Computed values

Calculations on Al1 Mn1 Te1 [No. 216] (lattice parameters set to MnRhTe values) with PBEsol+DMFT yield a largest lasting moment of a d shell in the paramagnet of 3.113 μB and a largest instantaneous moment of a d shell of 3.304 μB.
Measurements on unstrained AlP (F-43m) find a band gap of 2.45 eV (300 K, indirect absorption edge). Calculations on zinc-blende AlP [F-43m] (-1% biaxial strain in the (110) plane) with HSE06 hybrid DFT yield a calculated band gap of 2.20 eV.
With HSE06 hybrid DFT, we obtain for Ag2 Ni5 Pd3 [No. 5] (remark: doubtful: the cell isn't fully relaxed) a calculated band gap of 0.00 eV.
With sX-LDA, we obtain for Bi1 C1 O3 [No. 166] a volume of 12.9 Å³ per atom.
Calculations on ordered Mg0.25Cd0.75F2 [No. 71] with DFT (PBEsol) (remark: without LO-TO splitting) yield a highest zone-center phonon frequency of 472 cm⁻¹.
With DFT (PBEsol), we obtain for powellite (CaMoO4) (+3% [110] uniaxial strain) an energy relative to the unstrained cell of 3.252 meV/atom and a uniaxial stress, positive in tension of 2.651 GPa.
With r2SCAN meta-GGA, we obtain for CsHF [C2/m] (at 3 GPa) a lattice constant a of 5.644 Å, a lattice constant b of 5.644 Å, a lattice constant c of 7.757 Å, a density of 4.396 g/cm³, a mean distance to the nearest neighbour of 1.879 Å and a change in volume of -18.25 %.
With r2SCAN meta-GGA, we obtain for Au3 Rb1 Si1 [No. 160] (under biaxial strain of +1.5% in the (11-20) plane) (remark: without LO-TO splitting) a highest zone-center phonon frequency of 304 cm⁻¹.
Calculations on Cu3 Pd4 [No. 146] with vdW-DF-cx (remark: doubtful: it includes the strain energy of another functional's geometry) yield a formation energy of -0.08 eV per atom.
Calculations on Al4 As2 In1 P3 [No. 44] (ε_biax = -3.6% in the (001) plane, all other strains zero) with DD-r2SCANH yield a calculated smallest direct gap of 2.543 eV.
With DFT (PBEsol), we obtain for Cl3 F3 Ga1 Tl1 [No. 1] a mean electron effective mass of 0.62 electron masses.
With PET-OMAD-S (machine-learned potential), we obtain for TiMo2AlC2 MAX phase an elastic constant C44 of 152.9 GPa, a Poisson's ratio (Hill average) of 0.246, a longitudinal speed of sound in a polycrystal of 7.472 km/s, a transverse speed of sound in a polycrystal of 4.335 km/s and an elastic Debye temperature of 627.8 K.
With r2SCAN meta-GGA, we obtain for Ag1 B1 S2 [No. 122] a density of 4.712 g/cm³, a mean distance to the nearest neighbour of 2.100 Å, a lattice constant a of 5.491 Å, a lattice constant c of 8.545 Å and a mean distance from the B site to its 4 nearest neighbours of 1.950 Å.
Calculations on Li3 S1 Se3 Ta1 [No. 160] with r2SCAN meta-GGA (remark: doubtful) yield a mean electron effective mass of 1.71 electron masses.
Measurements on Cu2ZnGeSe4 (I-4) find a band gap of 1.38 eV (powder, diffuse reflectance). With HSE06 hybrid DFT, we obtain for stannite Cu2ZnGeSe4 [No. 121] a calculated band gap of 0.80 eV.
With PBEsol+SOC, we obtain for Hf3Sn [Pm-3m] (remark: without LO-TO splitting) a highest zone-center phonon frequency of 160 cm⁻¹.
Calculations on Mg3 Rh1 Sc4 [No. 123] with DFT (PBEsol) yield a volume of 21.1 Å³ per atom.
With DFT (PBEsol), we obtain for Pt5Au [P4/mmm] (remark: without LO-TO splitting) a highest zone-center phonon frequency of 190 cm⁻¹.
Calculations on Mg2 O4 Pd1 [No. 65] with r2SCAN meta-GGA yield a lowest optical phonon at the zone centre (negative if imaginary) of 169.2 cm⁻¹, a mean lattice thermal conductivity at 300 K of 25.52 W/(m K) and a mean lattice thermal conductivity at 300 K with a single isotope of each element of 27.01 W/(m K).
With LC-ωPBE, we obtain for ordered Mg0.25Cd0.75S [No. 12] a lowest optical phonon at the zone centre (negative if imaginary) of 73.35 cm⁻¹.
Calculations on Ca2 La1 O6 Ta1 [No. 148] (under 20 GPa) with DFT (PBEsol) yield a volume of 12.6 Å³ per atom.
Calculations on Mo1 Ru2 Si1 [No. 123] with r2SCAN meta-GGA yield a resistivity times mean free path, ρλ (in the basal plane) of 6.654 10⁻¹⁶ Ω m² and a resistivity times mean free path, ρλ (along c) of 17.70 10⁻¹⁶ Ω m².
With DFT (PBEsol), we obtain for Ga1 O3 Sb1 [No. 160] (under 1.5 GPa) (remark: doubtful: two programs disagree under PBEsol) a calculated band gap of 2.89 eV.
With DFT (PBEsol), we obtain for As3 Ca1 [No. 12] (remark: without LO-TO splitting) a highest zone-center phonon frequency of 240 cm⁻¹.
With optB88-vdW, we obtain for AuRhS2 [R-3m] a mean electron effective mass of 0.32 electron masses.
Calculations on Y2GeBr2 [R-3m] with PBE0 yield a calculated band gap of 1.19 eV.
Calculations on Bi2 S2 Te1 [No. 12] with rVV10 (remark: doubtful: it relaxed to a cell whose proportions differ from the given one's by over 8%) yield a volume of 29.7 Å³ per atom.
Calculations on Ba3 O1 S2 [No. 164] with r2SCAN meta-GGA yield a volume of 28.6 Å³ per atom.
Calculations on Rh3 Sb1 [No. 194] with SevenNet-0 (machine-learned potential) yield a lowest optical phonon at the zone centre (negative if imaginary) of -60.79 cm⁻¹.
With r2SCAN+rVV10, we obtain for C3 Ta2 V2 [No. 160] a volume of 11.0 Å³ per atom.
Calculations on Cd1 S1 Se1 Zn1 [No. 8] (under biaxial strain of +1% in the (001) plane) with PET-MAD-S 1.6 (machine-learned potential) yield a volume of 24.2 Å³ per atom.
Calculations on anti-K2NiF4-type Ca4Sb2O with DFT (PBEsol) (remark: without LO-TO splitting) yield a highest zone-center phonon frequency of 342 cm⁻¹.